LaNbO₄ (space group P2₁/c) by HSE -> volume per atom 13.7 Å³/atom; vs observed: LaNbO4 (C2/c): volume = 13.95 Å³/atom (diffraction)
NaSc₆Hf₇N₁₄ (space group R3̄), (31̄2̄4) facet by r²SCAN -> surface energy γ 1.48 J/m^2
W₂MoGa (space group P4/nmm) by r²SCAN -> net magnetization 0.00 μ_B/atom
RbLaO(CO₃) (space group P6̄m2), (101̄0) facet by r²SCAN -> surface energy γ 0.51 J/m^2
MgAlVO₄ (space group P4₁22) by r²SCAN -> shear elastic modulus 90 GPa, modulus of elasticity in tension 234 GPa
NaRh3O6 (space group C2/m) by r²SCAN (remark: the magnetic order is undecided) -> net magnetization 0.08 μ_B/atom
Zn3N2 (space group Ia-3) by HSE -> calculated smallest valence-to-conduction band separation at the same k-point 0.88 eV, crystallographic density Dx 6.44 g/cc; vs observed: density = 6.22 g/cm³ (cubic D5_3 type); Zn3N2 (Ia-3): optical gap = 1.25 eV (film, optical transmission)
Ba2CeRuO6 (space group Fm-3m) by r²SCAN -> formation energy from the elements -2.76 eV per atom
marcasite-type OsTe₂ by HSE -> calculated smallest valence-to-conduction band separation at the same k-point 1.61 eV, calculated band gap with SOC 1.07 eV
Y₂NiIr (space group Fm3̄m) by r²SCAN -> crystallographic density Dx 9.09 g/cc, energy above the convex hull of competing phases 39 meV/atom, energy of cohesion 5.64 eV per atom, total DOS at the Fermi energy 0.53 per eV per atom
Ti6AgAu (space group Pm-3) by r²SCAN -> bulk elastic modulus 134 GPa
Rb₂Si₄O₉ (space group P6₃/m) by DD-RSH-CAM with spin-orbit coupling -> calculated band gap 9.15 eV